Relaxed structures from a DFT study of F on N's site in Si2ON2 (Cmc21)

They can include metastable forms and reference structures, such as a clean host or a free molecule. Learned potentials proposed many of the starting structures, and made any amorphous part.

A periodic cell (FN31O16Si32), relaxed in r2SCAN with forces of up to 0.13 eV/Å left:
80
Lattice="8.8846 -5.5009 0 -8.8846 -5.5009 0 0 -5.5009 -9.712" pbc="T T T"
Si 1.593 -10.128 -9.699
Si 2.931 -7.38 -9.702
Si 2.796 -12.937 -9.63
Si -7.346 -10.154 -9.619
O -4.385 -12.551 -9.47
O 0.013 -9.806 -9.495
O -0.057 -15.444 -9.445
O 4.389 -12.723 -9.448
N -2.508 -14.453 -8.982
N -6.962 -11.712 -8.956
N -1.862 -11.708 -8.964
N 6.806 -11.706 -9.003
N -2.531 -8.979 -8.962
N 1.968 -11.616 -8.907
N 2.515 -8.88 -8.925
N 2.343 -14.398 -8.758
Si 1.263 -6.732 -7.479
O -0.243 -7.298 -7.384
Si -1.687 -6.475 -7.359
Si -1.518 -11.844 -7.285
Si -2.945 -9.142 -7.288
Si 2.918 -9.052 -7.257
Si 6.077 -9.126 -7.301
Si 1.622 -11.746 -7.229
O 0.058 -12.112 -6.987
O -4.506 -9.516 -7.031
O 4.486 -9.37 -7.006
Si -6.066 -9.023 -7.034
F 0.844 -5.301 -6.85
N -1.881 -4.917 -6.585
N -2.393 -13.13 -6.547
N -1.974 -10.352 -6.534
N 1.946 -10.229 -6.484
N -2.669 -7.607 -6.533
N 2.438 -7.535 -6.537
N 2.625 -12.897 -6.449
Si 1.751 -4.453 -4.976
Si -1.608 -10.182 -4.863
Si 6.064 -7.47 -4.891
Si 2.87 -7.342 -4.874
Si -1.445 -4.689 -4.915
Si 1.541 -10.071 -4.818
Si -2.867 -7.4 -4.843
Si -5.947 -7.252 -4.761
O 4.477 -7.167 -4.721
O 0.117 -4.247 -4.733
O -0.046 -9.812 -4.615
O -4.379 -6.936 -4.468
N -1.813 -6.208 -4.151
N 2.081 -6.006 -4.15
N -1.943 -11.706 -4.113
N 6.456 -8.98 -4.14
N -2.542 -8.939 -4.114
N 2.415 -8.801 -4.058
N 1.971 -11.542 -4.029
N -6.333 -8.759 -4.027
Si -1.505 -6.325 -2.457
Si 1.65 -6.227 -2.462
Si -2.861 -3.613 -2.475
Si -2.852 -9.069 -2.431
Si 2.85 -9.012 -2.398
Si 7.312 -6.348 -2.438
Si -7.305 -6.248 -2.366
Si 2.902 -3.487 -2.386
O 4.432 -9.385 -2.263
O 0.009 -12.128 -2.168
O 0.08 -6.577 -2.242
O -4.42 -9.335 -2.115
N -1.959 -10.339 -1.699
N -2.414 -7.572 -1.684
N 6.379 -7.603 -1.702
N -1.945 -4.839 -1.685
N 1.989 -4.745 -1.653
N 1.95 -10.245 -1.585
N -6.355 -7.487 -1.638
N 2.488 -7.513 -1.625
Si -2.815 -7.423 -0.011
Si -1.555 -4.679 -0.009
Si 7.26 -4.718 -0.022
Si -2.932 -1.987 -0.038

A periodic cell (FN63O32Si64), relaxed in r2SCAN:
160
Lattice="-8.8846 0 9.712 8.8846 0 9.712 -8.8846 11.0019 0" pbc="T T T"
N -6.399 7.573 0.783
Si -7.652 9.742 2.23
Si -2.839 1.877 2.431
Si -1.56 4.651 2.439
Si -6.006 7.402 2.45
O -9.157 9.184 2.361
O -4.433 7.144 2.7
F 0.835 0.182 2.853
N -1.887 0.603 3.147
N -2.465 3.389 3.191
N -6.918 6.17 3.221
N -6.492 8.915 3.169
Si 1.736 1.013 4.723
Si -1.467 0.82 4.819
Si -6.048 9.13 4.825
Si -2.837 3.541 4.863
Si -6 3.583 4.895
Si -7.3 6.344 4.891
Si -1.598 6.322 4.871
Si -11.786 9.091 4.883
O 0.104 1.243 4.981
O -4.457 9.415 4.991
O -4.413 3.847 5.119
O -8.877 6.663 5.102
N -6.879 10.453 5.534
N -2.436 2.034 5.605
N -1.941 4.805 5.622
N -6.411 7.629 5.619
N -2.549 7.557 5.604
N -10.769 10.312 5.581
N -6.418 2.095 5.667
N 2.546 2.203 5.68
N -6.892 4.844 5.664
Si -7.286 10.265 7.222
Si -6.014 1.929 7.337
Si -2.852 1.903 7.275
Si 2.883 1.99 7.328
Si -10.428 4.674 7.297
Si -7.28 4.679 7.341
Si -1.585 4.667 7.301
Si 1.56 4.71 7.322
Si -11.747 7.421 7.292
Si -2.895 7.418 7.282
Si -6.039 7.47 7.294
Si -10.433 10.175 7.269
Si -1.575 10.17 7.288
O -4.432 1.592 7.502
O -4.47 7.122 7.538
O -8.849 9.895 7.465
O 4.446 1.633 7.594
O -8.858 4.354 7.563
O -0.008 4.361 7.56
N -1.937 0.669 8.048
N 1.947 0.737 8.047
N -10.821 6.18 8.047
N -1.973 6.178 8.047
N -11.354 8.933 8.042
N -2.511 8.926 8.028
N -6.406 8.994 8.017
N -6.917 0.688 8.121
N -6.389 3.419 8.133
N -2.508 3.416 8.051
N 2.505 3.49 8.087
N -6.94 6.211 8.066
N 1.926 6.219 8.072
Si -1.565 0.825 9.722
Si 7.279 0.815 9.709
Si 1.575 0.865 9.724
Si -11.749 3.58 9.722
Si -2.887 3.554 9.73
Si -10.457 6.319 9.722
Si -7.316 6.343 9.738
Si -1.606 6.327 9.725
Si 1.546 6.336 9.74
Si -14.875 9.066 9.706
Si -11.733 9.08 9.718
Si -6.062 9.112 9.702
Si -2.924 9.062 9.688
Si -7.33 0.814 9.802
Si -6.045 3.538 9.829
Si 2.88 3.611 9.752
O -4.487 9.395 9.931
O -8.917 1.104 9.976
O 0.001 1.191 9.963
O -4.459 3.841 10.02
O 4.455 3.934 9.987
O -0.029 6.649 9.979
O -8.892 6.652 9.974
O -13.312 9.411 9.967
N -15.893 10.236 10.447
N -2.051 10.327 10.441
N -2.511 2.045 10.486
N 2.513 2.092 10.496
N 6.374 2.065 10.466
N -10.813 4.809 10.48
N -6.937 4.844 10.514
N -1.96 4.808 10.476
N 1.942 4.837 10.505
N -11.39 7.56 10.469
N -6.436 7.617 10.485
N -2.554 7.561 10.472
N -10.792 10.307 10.475
N -6.946 10.361 10.486
N -6.461 2.042 10.661
Si -11.735 7.42 12.146
Si -2.949 7.389 12.148
Si -1.696 10.046 12.09
Si -2.877 1.917 12.166
Si 2.894 1.931 12.17
Si -7.316 4.728 12.187
Si -1.579 4.678 12.151
Si 1.575 4.671 12.175
Si -6.052 7.455 12.158
Si -10.426 10.171 12.152
Si -7.287 10.206 12.166
O 4.466 1.575 12.412
Si -6.04 1.953 12.397
O -8.875 4.329 12.413
O -0.003 4.363 12.407
O -4.509 6.992 12.366
O -8.854 9.857 12.415
O -4.443 1.603 12.48
N -1.936 0.674 12.903
N 1.948 0.711 12.931
N -2.492 3.432 12.91
N 2.517 3.439 12.929
N -10.837 6.159 12.905
N -1.966 6.189 12.904
N -7.034 6.264 12.918
N -11.338 8.919 12.896
N -2.706 8.927 12.902
N -6.332 8.982 12.923
N -6.317 3.574 12.961
Si -1.588 0.826 14.58
Si 1.557 0.856 14.604
Si -2.85 3.598 14.585
Si -5.968 3.705 14.637
Si -1.566 6.336 14.573
Si -7.354 6.391 14.6
Si -11.761 9.074 14.555
Si -6.009 9.122 14.614
O -0.02 1.168 14.835
O -4.393 4.022 14.866
O -8.926 6.692 14.868
O -4.449 9.442 14.953
N -2.525 2.069 15.328
N -1.887 4.816 15.331
N -6.402 7.609 15.343
N -2.503 7.57 15.33
N -10.836 10.309 15.327
N -6.943 4.903 15.372
N -6.951 10.355 15.363
Si -2.872 1.933 17.008
Si -6.012 7.435 17.008
Si -7.309 10.196 17.041
O -4.439 7.102 17.256
O -8.885 9.861 17.268
N -1.947 0.682 17.742
N -2.481 3.438 17.761
N -6.364 8.944 17.756

A periodic cell (FN31O16Si32), relaxed in HSE06 with forces of up to 0.16 eV/Å left:
80
Lattice="8.8846 -5.5009 0 -8.8846 -5.5009 0 0 -5.5009 -9.712" pbc="T T T"
Si 1.591 -10.13 -9.699
Si 2.929 -7.383 -9.702
Si 2.8 -12.938 -9.628
Si -7.346 -10.154 -9.616
O 4.392 -12.725 -9.452
O -4.386 -12.558 -9.475
O 0.011 -9.814 -9.498
O -0.057 -15.447 -9.449
N -2.505 -14.446 -8.978
N -6.958 -11.712 -8.956
N -1.873 -11.7 -8.961
N 6.802 -11.699 -8.998
N -2.531 -8.974 -8.954
N 1.972 -11.617 -8.906
N 2.513 -8.882 -8.924
N 2.345 -14.397 -8.757
Si 1.266 -6.731 -7.48
O -0.239 -7.296 -7.392
Si -1.68 -6.473 -7.357
Si -1.52 -11.841 -7.283
Si -2.95 -9.137 -7.282
Si 2.918 -9.053 -7.258
Si 6.078 -9.126 -7.298
Si 1.621 -11.751 -7.229
O 0.055 -12.107 -6.993
O -4.513 -9.507 -7.03
O 4.486 -9.367 -7.013
Si -6.076 -9.031 -7.032
F 0.854 -5.31 -6.85
N -1.881 -4.916 -6.582
N -2.393 -13.129 -6.545
N -1.98 -10.351 -6.532
N 1.952 -10.237 -6.486
N -2.667 -7.601 -6.531
N 2.439 -7.539 -6.538
N 2.62 -12.906 -6.45
Si 1.754 -4.46 -4.981
Si -1.606 -10.18 -4.863
Si 6.063 -7.468 -4.888
Si 2.87 -7.344 -4.875
Si -1.442 -4.685 -4.913
Si 1.546 -10.073 -4.82
Si -2.868 -7.398 -4.842
Si -5.951 -7.254 -4.763
O 4.476 -7.171 -4.726
O 0.122 -4.254 -4.734
O -0.041 -9.82 -4.621
O -4.383 -6.944 -4.476
N -1.946 -11.701 -4.112
N 6.459 -8.977 -4.138
N -2.535 -8.934 -4.112
N 2.416 -8.802 -4.057
N -1.819 -6.202 -4.15
N 2.083 -6.006 -4.149
N 1.974 -11.542 -4.025
N -6.34 -8.761 -4.029
Si -1.505 -6.322 -2.458
Si 1.652 -6.234 -2.463
Si -2.86 -3.61 -2.474
Si -2.853 -9.067 -2.43
Si 2.852 -9.013 -2.398
Si 7.311 -6.346 -2.438
Si -7.304 -6.247 -2.363
Si 2.9 -3.491 -2.388
O 4.434 -9.378 -2.265
O 0.009 -12.119 -2.173
O 0.079 -6.571 -2.246
O -4.421 -9.33 -2.122
N -1.962 -10.339 -1.696
N -2.41 -7.572 -1.683
N 6.382 -7.602 -1.7
N -1.948 -4.839 -1.682
N 1.991 -4.753 -1.652
N 1.954 -10.247 -1.581
N -6.359 -7.494 -1.639
N 2.489 -7.517 -1.621
Si -2.816 -7.421 -0.013
Si -1.559 -4.674 -0.007
Si 7.26 -4.713 -0.019
Si -2.929 -1.984 -0.036

A periodic cell (FN31O16Si32), relaxed in DD-RSH-CAM with forces of up to 0.11 eV/Å left:
80
Lattice="8.8846 -5.5009 0 -8.8846 -5.5009 0 0 -5.5009 -9.712" pbc="T T T"
Si 1.597 -10.148 -9.698
Si 2.92 -7.401 -9.701
Si 2.796 -12.952 -9.632
Si -7.338 -10.168 -9.614
O -0.047 -15.521 -9.476
O 4.385 -12.789 -9.493
O -4.393 -12.632 -9.511
O 0.015 -9.885 -9.529
N -2.455 -14.432 -8.963
N 6.76 -11.683 -8.982
N -6.93 -11.714 -8.944
N -1.919 -11.686 -8.945
N 2.004 -11.621 -8.898
N -2.491 -8.956 -8.943
N 2.481 -8.886 -8.912
N 2.326 -14.4 -8.753
Si 1.272 -6.729 -7.482
O -0.238 -7.24 -7.432
Si -1.682 -6.457 -7.357
Si -1.534 -11.825 -7.278
Si -2.934 -9.117 -7.281
Si 2.922 -9.054 -7.258
Si 6.086 -9.107 -7.296
Si 1.616 -11.742 -7.231
O -4.5 -9.425 -7.058
O 4.494 -9.316 -7.056
O 0.045 -12.037 -7.037
Si -6.067 -9.016 -7.036
F 0.903 -5.338 -6.836
N -1.888 -4.904 -6.574
N -2.371 -13.124 -6.529
N -2.008 -10.349 -6.517
N 1.99 -10.248 -6.472
N -2.622 -7.602 -6.516
N 2.416 -7.56 -6.527
N 2.569 -12.915 -6.438
Si 1.746 -4.473 -4.962
Si -1.603 -10.187 -4.859
Si 6.057 -7.468 -4.882
Si 2.868 -7.361 -4.872
Si -1.45 -4.687 -4.905
Si 1.554 -10.09 -4.817
Si -2.861 -7.405 -4.836
Si -5.964 -7.277 -4.762
O 4.468 -7.226 -4.752
O -0.032 -9.889 -4.657
O 0.119 -4.315 -4.741
O -4.393 -7.023 -4.513
N -1.984 -11.69 -4.095
N 6.481 -8.962 -4.124
N -2.488 -8.923 -4.095
N -1.86 -6.184 -4.128
N 2.104 -6.017 -4.14
N 2.007 -11.543 -4.015
N -6.382 -8.764 -4.012
N 2.392 -8.806 -4.048
Si 1.65 -6.229 -2.46
Si -2.861 -3.592 -2.469
Si -2.845 -9.052 -2.425
Si 2.848 -9.01 -2.396
Si -1.512 -6.304 -2.448
Si 7.305 -6.331 -2.431
Si -7.304 -6.242 -2.365
Si 2.896 -3.484 -2.384
O 4.433 -9.312 -2.292
O 0.073 -6.501 -2.276
O 0.004 -12.053 -2.208
O -4.417 -9.26 -2.163
N -1.993 -10.338 -1.679
N -2.381 -7.571 -1.668
N 6.413 -7.602 -1.681
N -1.981 -4.835 -1.668
N 1.985 -10.259 -1.571
N -6.4 -7.505 -1.624
N 2.448 -7.527 -1.615
N 2.028 -4.765 -1.641
Si -2.815 -7.425 -0.008
Si -1.562 -4.679 -0.003
Si 7.262 -4.718 -0.013
Si -2.928 -1.983 -0.029
